Calculated properties

* Ga2AlP2Sb (space group I-4m2): r2SCAN hole conductivity effective mass (directional harmonic mean) 0.204 m_e
* AlBP2 (space group P-4m2), at 10 GPa: PBEsol (remark: doubtful: the gap is so narrow that the bands may be inverted) hole conductivity effective mass (directional harmonic mean) 0.311 m_e
* rock-salt CaSe (space group Fm-3m): PBEsol hole conductivity effective mass (directional harmonic mean) 0.377 m_e, Voigt–Reuss–Hill shear modulus 34.63 GPa, E_Hill 85.02 GPa, C11 118.4 GPa, C12 18.84 GPa
* zinc-blende AlP (space group F-43m), +3% biaxial strain in the (001) plane, other dimensions held: PBE hole conductivity effective mass (directional harmonic mean) 0.321 m_e, ΔE vs. the undeformed cell 20.59 meV atom⁻¹, average in-plane normal stress (+ tensile, − compressive) 4.949 GPa
* ScAuGe (space group F-43m): PBEsol hole conductivity effective mass (directional harmonic mean) 0.240 m_e, Voigt–Reuss–Hill shear modulus 44.83 GPa, E_Hill 118.3 GPa, C11 147.0 GPa, C12 90.29 GPa
* NaCl-type LiI, -1.5% biaxial strain in the (001) plane: mBJ hole conductivity effective mass (directional harmonic mean) 0.754 m_e
* cadmium thiogallate (CdGa2S4): r2SCAN hole conductivity effective mass (directional harmonic mean) 0.521 m_e; vs observed: hole mass 0.59 m_e (single crystal, 10 K, analysis of measured exciton spectra)
* AgNCO (space group R3m), on the lattice of NaNCO: PBE hole conductivity effective mass (directional harmonic mean) 1.215 m_e
* MgPb2S2Se (space group I4/mmm): PBE hole conductivity effective mass (directional harmonic mean) 0.417 m_e
* zinc-blende ZnS (space group F-43m), at 3 GPa: PBEsol+D3 hole conductivity effective mass (directional harmonic mean) 0.365 m_e; vs observed: ZnS (zincblende, F-43m) at ambient pressure: hole mass 0.59 m_e (300 K)
* GaBAsSb (space group R3m): PBEsol hole conductivity effective mass (directional harmonic mean) 0.149 m_e, Voigt–Reuss–Hill shear modulus 58.28 GPa, E_Hill 141.7 GPa, C11 169.1 GPa, C12 42.16 GPa
* YScGa2N4 (space group P4mm): PBEsol (remark: doubtful) hole conductivity effective mass (directional harmonic mean) 0.389 m_e